DFT results

Formula	Symmetry	System	Functional	Remark	Result	measured
HfZrO4	P-4m2	-	GW (G₀W₀@PBEsol)	-	calculated min. direct gap 6.142 eV	-
Ir2CoSi6	P-3m1	-	PET-OMat-S (machine-learned potential)	-	wavenumber of the lowest-lying optical phonon at the Brillouin zone centre (negative if imaginary) 67.50 cm-1	-
Mo2TlScO8	P-3m1	under uniaxial strain of +1.2% in the [0001] direction	LDA	doubtful	electron effective mass 1.29 mₑ	-
ZnHgSTe	R3m	-	LDA	-	G_H 20.24 GPa; E_VRH 55.56 GPa; elastic stiffness constant C11 105.7 GPa; elastic stiffness constant C12 60.68 GPa; elastic stiffness constant C13 50.71 GPa; elastic stiffness constant C33 118.6 GPa	-
Cu3AgO2	R-3m	-	SevenNet-l3i5 (machine-learned potential)	doubtful: it relaxed to a cell whose proportions differ from the given one's by over 8%	elastic stiffness constant C11 90.84 GPa; elastic stiffness constant C12 79.05 GPa; elastic stiffness constant C13 65.72 GPa; elastic stiffness constant C33 79.21 GPa; elastic stiffness constant C44 1.67 GPa	-
ZnCdLi2F6	R3	under biaxial strain of -0.5% in the (11-20) plane	vdW-DF2	-	electron effective mass 0.53 mₑ	-
FeSb	P6_3/mmc	-	PBE	not the ground state	magnetic moment per atom 0.89 Bohr magnetons per atom	-
GeSiO4	P2_1	-	r²SCAN	-	average volume per atom 15.4 Å^3/atom	-
PaN	P6_3/mmc	-	r²SCAN	-	density 13.27 g/cm^3; average nearest-neighbour interatomic distance 2.488 Å; cell length a 3.423 Å; lattice parameter c 6.043 Å; shortest interatomic distance involving Pa 2.488 Å	-
Pb4SSeTe2	Pmm2	-	SCAN	-	calculated bandgap energy 0.59 eV	-
AlCuNBr	I2_12_12_1	-	PET-MAD-S 1.6 (machine-learned potential)	-	average volume per atom 16.3 Å^3/atom	-
Ta2AuLiO6	R3	-	WC	-	calculated bandgap energy 1.62 eV	-
NbTiO4	R-3m	-	MACE-MPA-0 (machine-learned potential)	-	bulk modulus B_0 235 GPa	-
V13Co3	P4/mmm	-	LDA	-	density of states N(E) averaged over approximately E_F ± 0.4 eV 1.090 states/eV per atom	-
LaFe3B4O12	R32	-	LDA	not the ground state; doubtful: it includes the strain energy of another functional's geometry	ΔH_f -2.35 eV per atom	-
bcc W	-	-	PBEsol	-	density of states at the Fermi energy 0.453 states/eV per atom; ⟨v_F⟩ 8.248 10⁵ m/s; G_H 157.7 GPa; E_VRH 407.4 GPa; elastic stiffness constant C11 548.6 GPa; elastic stiffness constant C12 213.8 GPa	shear modulus 150 GPa, Young's modulus 410 GPa (bcc, 293 K), C11 501 GPa (bcc, single crystal, 298 K), C12 205.1 GPa (295 K, ultrasonic interferometry)
Cs2FI	R-3m	at 1.5 GPa	PBE	-	wavenumber of the lowest-lying optical phonon at the Brillouin zone centre (negative if imaginary) 48.96 cm-1; mean electronic dielectric constant ε_∞ 2.868	-
Ge8SSe7	Cm	under biaxial strain of +2.4% in the (001) plane	LDA	-	calculated min. direct gap 0.912 eV	-
Mn2MgSe4	Fd-3m	-	PBEsol	-	largest local magnetic moment (spin contribution) 2.299 Bohr magnetons	-
GaPd2	P-62m	-	PET-OMat-S (machine-learned potential)	-	bulk modulus B_0 143 GPa	-
SnZn2SiO6	R3	under biaxial strain of +1.6% in the (0001) plane	PBE+D3(BJ)	-	electron effective mass 0.24 mₑ	-
delta-TaN	Fm-3m	-	LAK	doubtful	density of states N(E) averaged over approximately E_F ± 0.2 eV 0.373 states/eV per atom	-
CoPdNi2Ge4	Pm	-2.4% biaxial strain in the (001) plane	r²SCAN+rVV10	-	density of states N(E) averaged over approximately E_F ± 0.2 eV 0.306 states/eV per atom	-
Zn2SeTe	P3m1	-	PBE	-	average volume per atom 26.4 Å^3/atom	-
CoIr	R-3m	-	PBE	-	density of states N(E) averaged over approximately E_F ± 0.4 eV 1.240 states/eV per atom; largest local magnetic moment (spin contribution) 1.605 Bohr magnetons	-
Sn2C3Si3	Cm	under uniaxial strain of +2.25% in the [001] direction, other dimensions fixed	PET-OMat-S (machine-learned potential)	-	energy difference ΔE with respect to the unstrained lattice 5.853 meV per atom; uniaxial stress (tension positive) 5.260 GPa	-
Pb3ZrTi2O9	Cmmm	-	PBEsol	-	average volume per atom 12.8 Å^3/atom	-
Mn2ZnS3	C2/m	C2/m order	PET-OMat-S (machine-learned potential)	not the ground state	average volume per atom 17.2 Å^3/atom	-
SnPbCu2Te5	P3m1	-	r²SCAN	doubtful: it includes the strain energy of another functional's geometry	ΔH_f -0.10 eV per atom	-
HfSiO4	Fmmm	under biaxial strain of +2.4% in the (100) plane	HSE06@PBE	-	calculated min. direct gap 5.587 eV	-
Fe2P-type Pd2Ge	-	under biaxial strain of +1.5% in the (0001) plane	PBEsol	-	average volume per atom 14.7 Å^3/atom	-
InBiS2	P3m1	at 4.5 GPa	LAK	-	calculated bandgap energy 0.00 eV	-